{"compound": "Sr2HfTiO6", "space_group": "P21/c", "method": "r2SCAN", "mass per unit volume [g/cm3]": 6.47, "E_hull (compound itself excluded from the hull) [meV per atom]": 13, "atomization energy per atom [eV atom⁻¹]": 6.71}
{"compound": "Ta4Se9", "space_group": "No. 160", "system": "scheme: MBD-FI, parts: layers", "method": "HSE06 without dispersion (on r2SCAN+D4's structures)", "exfoliation energy (HSE06, no vdW correction) [meV Å⁻²]": 0.8}
{"compound": "Ni2TiGe", "space_group": "P63/mmc", "method": "r2SCAN", "net spin moment [Bohr magnetons per atom]": 0.00}
{"compound": "RbAsN2", "space_group": "No. 122", "method": "r2SCAN", "volume [Å³ per atom]": 15.5}
{"compound": "L12 Ir3Ta", "space_group": "No. 221", "method": "r2SCAN", "volume [Å³ per atom]": 14.8, "experiment": "volume = 14.70 Å³/atom (diffraction)"}
{"compound": "Fe2ScSi2", "space_group": "No. 139", "method": "r2SCAN", "K_0 [GPa]": 133}
{"compound": "Zr2O3", "space_group": "No. 115", "method": "r2SCAN", "theoretical band-gap energy [eV]": 0.00}
{"compound": "Al6ZnAs4Se4", "space_group": "No. 216", "method": "r2SCAN+rVV10", "shear modulus G [GPa]": 36, "Young's modulus (Y) [GPa]": 92}
{"compound": "Cu3AsSe2S2", "space_group": "No. 5", "method": "r2SCAN", "K_0 [GPa]": 74}
{"compound": "BaSe3S4", "space_group": "No. 143", "method": "PBEsol", "K_0 [GPa]": 18}
{"compound": "Na3SeS2", "space_group": "No. 150", "method": "the study of doping limits (r2SCAN+rVV10, against HSE06's band edges)", "p-type doping limit above the VBM [eV]": -0.55, "E_CBM − E_pin for n-type doping [eV]": -0.07}
{"compound": "Fe5GeSi2(110) surface", "space_group": "No. 63", "method": "r2SCAN", "specific surface energy [J/m²]": 1.84}
{"compound": "BiPt4Pd5", "space_group": "No. 139", "method": "r2SCAN", "remark": "the magnetic order is undecided", "maximum local magnetic moment [μB]": 0.42, "J_s [T]": 0.09, "abs(P(E_F)) [%]": 7, "min(E_non-FM) − E_FM [meV per magnetic atom]": 0.0}
{"compound": "CuNi2", "space_group": "No. 59", "method": "r2SCAN", "E_f [eV atom⁻¹]": 0.03}
{"compound": "GaLiGeSe4", "space_group": "No. 82", "method": "r2SCAN+rVV10", "K_0 [GPa]": 31}
{"compound": "CuPt-ordered InGaP2", "space_group": "R3m", "method": "r2SCAN", "shear modulus G [GPa]": 43, "Young's modulus (Y) [GPa]": 108}